Simulation summary

formula  symmetry  system  measured  method  remark  result
Si  C2/m  +2% uniaxial strain along [100]  unstrained Si (diamond cubic, Fd-3m): thermal conductivity = 150 W/(m K) (300 K)  PBEsol  -  lowest optical phonon frequency at Γ (imaginary shown as negative) 72.66 1/cm; average lattice thermal conductivity at 300 K 48.01 W/mK; direction-averaged lattice contribution to the thermal conductivity at 300 K with every element isotopically pure 49.49 W/mK
Sr2NiCu  R3m  -  -  r²SCAN  -  resistivity ρ at 300 K 11 μΩ-cm
CaC2-type barium dioxide  -  ε_[001] = +0.75%, uniaxial  unstrained BaO2 (I4/mmm): static permittivity = 10.7 (298 K, at 2 MHz)  r²SCAN+D3(BJ)-ATM  -  static dielectric constant κ 14
CoC2N2S2  C2/m  under 0.5 GPa  CoC2N2S2 (C2/m) at ambient pressure: ordered moment = 3.018 μB (for Co, 1.5 K, powder neutron diffraction)  PBE0  doubtful: the run may have ended in a false, metastable or unconverged electronic or spin state  maximum spin magnetic moment on a single atom 0.898 μ_B
Sc2CoRu2Ir  C2/m  -  -  PBEsol  -  net magnetization 0.1 μ_B/atom
MgCdZn2S3Se  Cm  -  -  revTPSS  doubtful: it includes the strain energy of another functional's geometry  formation enthalpy -0.8 eV per atom
Cu2Ga2Se3S  C2  -  -  PBEsol  -  electron effective mass m* 0.05 m0
manganic fluoride (MnF3)  R-3c  using the CoF3 cell parameters  -  PBEsol  -  net magnetization 1.0 μ_B/atom